Simulation summary

compound	symmetry	expt.	theory	average volume per atom [Å3/atom]
Mn4Nb2O9	P-3c1, #165	volume 11.77 Å³/atom (diffraction)	HSEsol	11.3
A15 V3Ir	-	volume 13.70 Å³/atom (diffraction)	AM05	13.2
WCl4	C2/m, #12	-	PBE	29.4
orthorhombic Sb2Se3	Pnma	volume 26.92 Å³/atom (diffraction)	r2SCAN+D4	28.1
ZnS2	Pa-3	-	AM05	17.1
WCl6	R-3, #148	volume 25.50 Å³/atom (diffraction)	r2SCAN0	28.1
Rh	Fm-3m	volume 13.75 Å³/atom (diffraction)	rVV10	14.5
Heusler Co2TiAl	Fm-3m	-	PBE+D3	12.0